Computed values

Calculations on rhombohedral InAlP2 (space group R-3m, #166) with DFT-PBEsol yield an enthalpy of formation of -0.19 eV per atom. Calculations on ScInN2 (space group P-6m2) with DFT-PBEsol yield a cell parameter a of 3.723 Å, a unit-cell parameter c of 4.646 Å, a ρ of 5.592 g/cc, an average nearest-neighbor distance of 2.149 Å, a distance from indium to the closest atom in its first coordination shell of 2.149 Å and a longest In–X distance (X = first-shell neighbor) of 2.323 Å. Calculations on Ba4Nb2O9 (space group P-3m1) with HSE06@PBE yield a theoretical Eg of 4.86 eV. With revPBE, we obtain for tetragonal SnSiC2 (space group P-4m2, #115) (+2.4% (001) biaxial strain, out-of-plane dimension fixed) a theoretical Eg of 1.41 eV. With PET-OMat-S (machine-learned potential), we obtain for trigonal KNaSi7 (space group P3m1, #156) an elastic stiffness coefficient c44 of 20.08 GPa. Calculations on tetragonal SnGe2Se3 (space group I4/mmm, #139) with SevenNet-l3i5 (machine-learned potential) yield a cell volume per atom of 24.6 A^3/atom. Calculations on BeZnO2 (space group I-42d) with TASK yield a theoretical smallest direct gap of 4.029 eV. With MACE-MPA-0 (machine-learned potential), we obtain for pyrochlore La2Ti2O7 (space group Fd-3m, #227) (biaxially strained by +1% in the (001) plane) a cell volume per atom of 13.2 A^3/atom. Experimentally, unstrained La2Ti2O7 (P21) has a volume of 12.65 Å³/atom (diffraction). Calculations on rhombohedral Sc4AlN5 (space group R-3m, #166) (-1.2% [0001] uniaxial strain) with DFT-PBEsol yield a theoretical Eg of 0.00 eV. Calculations on tetragonal Co2NiSi6 (space group I4/mmm, #139) with PET-OMat-S (machine-learned potential) yield a cell volume per atom of 12.9 A^3/atom. With revPBE, we obtain for hexagonal close-packed Ni a net spin moment of 0.68 Bohr magnetons per atom. As measured, Ni (Fm-3m) has a saturation moment per atom of 0.6 μB (bulk). With PBE+D3(BJ), we obtain for monoclinic MoCrO6 (space group Pm, #6) a lowest q = 0 optical phonon frequency ν_opt (minus sign if imaginary) of 70.04 cm⁻¹. Calculations on monoclinic Mg4ZnCdO6 (space group Pm, #6) (biaxially strained by -0.5% in the (001) plane) with MACE-MPA-0 (machine-learned potential) yield a cell volume per atom of 10.3 A^3/atom. Calculations on tetragonal SrZrO2Se (space group P4/mmm, #123) with DFT-PBEsol yield a theoretical Eg of 1.80 eV. With DFT (LDA), we obtain for Sn3SiS4Se4 (space group P-3m1) (remark: doubtful: the gap is so narrow that the bands may be inverted) a hole eff. mass (directional harmonic avg.) of 0.505 m_e. With DFT-r2SCAN, we obtain for monoclinic SnPbSi4Ge6 (space group Pm, #6) (biaxially strained by -3% in the (010) plane) a cell volume per atom of 22.9 A^3/atom. Calculations on antifluorite Mg2Si with DFT-PBEsol yield a longitudinal wave speed cL in a polycrystal of 7.647 km/s, a transverse sound velocity vt of the polycrystalline aggregate of 4.789 km/s and a ΘD (elastic) of 568.7 K. Experiment gives it a Debye temperature of 398 K. With DFT (LDA), we obtain for monoclinic W6C5 (space group C2/m, #12) (+0.5% [100] uniaxial strain) a cell parameter a of 5.274 Å, a unit cell dimension b of 9.077 Å, a unit-cell parameter c of 5.221 Å, a ρ of 16.39 g/cc, an average nearest-neighbor distance of 2.134 Å and a distance from tungsten to the closest atom in its first coordination shell of 2.112 Å. With DFT-PBE, we obtain for tetragonal IrNiGe4 (space group I4/mcm, #140) an enthalpy of formation of -0.15 eV per atom. Calculations on tetragonal Be3CdO4 (space group I-42m, #121) with MACE-MPA-0 (machine-learned potential) yield a bulk modulus of 164 GPa. Calculations on LuAg2In (space group Fm-3m) with DFT-PBE yield a DOS within ~0.2 eV of EF of 0.354 states/eV per atom and an average Fermi velocity of 7.741 10⁵ m/s. With SCAN, we obtain for monoclinic GaAlSe3 (space group Cm, #8) a hole eff. mass (directional harmonic avg.) of 0.775 m_e. Calculations on tetragonal Pb2HfNbO6 (space group P4/mmm, #123) (biaxially strained by +0.75% in the (001) plane) with DFT-PBEsol yield a cell volume per atom of 13.7 A^3/atom. Calculations on CuAgCl2 (space group P-4m2) with DFT-PBEsol (remark: without LO-TO splitting) yield an ω_max(Γ) of 240 cm⁻¹. Calculations on tetragonal YCoGa5 (space group P4/mmm, #123) (+4.5% (001) biaxial strain, out-of-plane dimension fixed) with DFT-PBE yield an average nearest-neighbor distance of 2.703 Å, a distance from cobalt to the closest atom in its first coordination shell of 2.556 Å and a longest Co–X distance (X = first-shell neighbor) of 2.556 Å. With DFT (LDA), we obtain for monoclinic Si2CO6 (space group C2, #5) (+2.4% uniaxial deformation along [010], cell otherwise fixed) a hole eff. mass (directional harmonic avg.) of 2.671 m_e and a uniaxial stress (tension positive) of 3.706 GPa. Calculations on monoclinic HfWO5 (space group Pm, #6) (biaxially strained by -1.5% in the (100) plane) with DFT-PBE yield a cell volume per atom of 13.8 A^3/atom. With PET-OMat-S (machine-learned potential), we obtain for orthorhombic Fe3Co2 (space group Fmmm, #69) a cell volume per atom of 11.4 A^3/atom. With DFT-r2SCAN, we obtain for Ta9Co2S6 (space group P-62m) a DOS within ~0.4 eV of EF of 0.481 states/eV per atom. With DFT-PBEsol, we obtain for orthorhombic HfZr2Cr (space group Pmmm, #47) (-3% (010) biaxial strain, out-of-plane dimension fixed) a net spin moment of 0.45 Bohr magnetons per atom. With DFT-PBEsol, we obtain for tetragonal AlNbO4 (space group P-4m2, #115) an enthalpy of formation of -2.72 eV per atom. With AM05, we obtain for hexagonal Pd2Si (space group P63/mmc, #194) (pressure: 3 GPa) a DOS within ~0.2 eV of EF of 0.441 states/eV per atom.